Computed values

[PBEsol] InGa3Sb4 in Amm2: volume = 30 A^3/atom
[LDA] ordered Mg₀.₇₅Cd₀.₂₅O in Cm, no. 8: volume = 12 A^3/atom
[PBEsol] Cu2Sb-type AlMnGe, -1% strain applied along the [001] axis: volume = 14 A^3/atom; vs experimental value: unstrained AlMnGe (P4/nmm): volume = 15.15 Å³/atom (diffraction)
[PBEsol] BaTi2HfO6 in I-42m: volume = 12 A^3/atom
[r2SCAN] NbTaSe₅ in Cmcm, no. 63, at p = 1 GPa: volume = 39 A^3/atom
[GFN1-xTB (tight binding)] ordered Ge₀.₈₇₅Sn₀.₁₂₅ in P3m1, no. 156, biaxially strained by +2% in the (0001) plane: volume = 26 A^3/atom
[PET-OMAD-S+D3(BJ) (machine-learned potential)] ordered W₀.₅Mo₀.₅S₂ in P6̄m2, no. 187, +2.4% strain applied along the [112̄0] axis: volume = 17 A^3/atom
[vdW-DF] GaAuSc₂Ge₂ in Pmm2, no. 25: volume = 20 A^3/atom
[PBEsol] InBP₂ in P4̄m2, no. 115, biaxially strained by +3% in the (001) plane: volume = 18 A^3/atom
[PBEsol] CuAlTe2 in P3m1, at 2 GPa: volume = 26 A^3/atom
[LDA] zincblende GaAs: volume = 22 A^3/atom; vs experimental value: volume = 22.59 Å³/atom (diffraction)
[PBEsol] B₈NAs₄Sb₃ in P3m1, no. 156: volume = 14 A^3/atom
[PBEsol] Al₃In₃P₂Sb₄ in P3m1, no. 156: volume = 29 A^3/atom
[PET-OMat-S+D3(BJ) (machine-learned potential)] Hg₆SSe₃Te₂ in P3m1, no. 156: volume = 31 A^3/atom
[r²SCAN+D3(BJ)] InBN2 in Pmm2: volume = 13 A^3/atom
[PBEsol] ordered Mg₀.₅Zn₀.₅O in R3̄m, no. 166, +1.5% strain applied along the [112̄0] axis: volume = 10 A^3/atom
[PBEsol] Nb₂CN in R3̄m, no. 166: volume = 11 A^3/atom
[Vashishta (force field)] alpha-quartz SiO2 in P3221, +0.8% biaxial strain in the (0001) plane: volume = 13 A^3/atom; vs experimental value: unstrained SiO2 (P3221): volume = 12.58 Å³/atom (298 K, diffraction)
[PET-OMAD-S (machine-learned potential)] AlCaLiF₆ in P3̄1c, no. 163, biaxially strained by +1% in the (0001) plane: volume = 12 A^3/atom; vs experimental value: unstrained AlCaLiF6 (P-31c): volume = 11.63 Å³/atom (diffraction)
[PBE] PbCsClBr₂ in P4/mmm, no. 123, at p = 1.5 GPa: volume = 39 A^3/atom
[PBE] antiperovskite ZnCo₃N, spin-paired calculation: volume = 10 A^3/atom
[PBE] Hg₂Pt₂O₇ in Fd3̄m, no. 227, +1% strain applied along the [001] axis: volume = 13 A^3/atom
[PBE] Ga3Al3PAs5 in P3m1: volume = 23 A^3/atom
[MS2] WAs2 in I4/mmm: volume = 18 A^3/atom